Computed values

- tetragonal CdAl₂S₄ in P4̄2m: LDA mean atomic volume 21.2 A^3/atom [lab value: CdAl2S4 (I-4): volume 22.82 Å³/atom (diffraction)]
- Sr2SbI in R-3m: GGA-PBEsol (remark: doubtful) average electronic part of the relative permittivity 6.870, orientationally averaged refractive index in the long-wavelength limit 2.621
- tetragonal Ti₂N₂O in I4/mmm: SevenNet-l3i5 (machine-learned potential) ΔHf -1.96 eV per atom
- tetragonal CuNb₂Sb₃ in P4̄m2: HSE06 average DOS within approximately ±0.2 eV of the Fermi level 0.438 states/eV per atom, isotropic shear modulus μ (Hill approximation) 85.34 GPa, VRH Young's modulus 211.2 GPa, elastic tensor component C11 208.1 GPa, elastic tensor component C12 103.8 GPa, elastic tensor component C13 82.65 GPa
- NaMgCuSe2 in P2/c: MS-B86bl (remark: doubtful) hole conductivity effective mass (directional harmonic mean) 1.087 m_0
- BeHg2Zn2Se5 in I-4m2: MACE-MPA-0 (machine-learned potential) bulk modulus K 55 GPa
- tetragonal LiAlSe₂ in I4̄2d: r²SCAN calculated bandgap energy 3.54 eV [lab value: LiAlSe2 (Pna21): band gap 3.6 eV (powder, optical band gap)]
- tetragonal Al₄Ge in I4/m: TPSS ΔHf 0.06 eV per atom
- trigonal LaSc₂In₃N₆ in P3m1: PET-OMat-S (machine-learned potential) lowest optical phonon frequency at Γ (imaginary shown as negative) 50.74 cm⁻¹, average lattice thermal conductivity at 300 K 3.384 W/(m K), κL perpendicular to c at 300 K 3.393 W/(m K), lattice thermal conductivity in the c direction at 300 K 3.365 W/(m K), directionally averaged lattice thermal conductivity at 300 K without isotope scattering 3.385 W/(m K)
- ZrSiO4 in I41/amd, +2% biaxial strain in the (110) plane: r²SCAN-L strain energy per atom 8.154 meV/atom, half-trace of the in-plane stress tensor (compression negative) 6.104 GPa
- tetragonal Cu₂CdI₄ in P4̄2m: GFN1-xTB (tight binding) lowest optical phonon frequency at Γ (imaginary shown as negative) 45.53 cm⁻¹
- TaAu in Cmme, at 20 GPa: HSE06 mean atomic volume 16.1 A^3/atom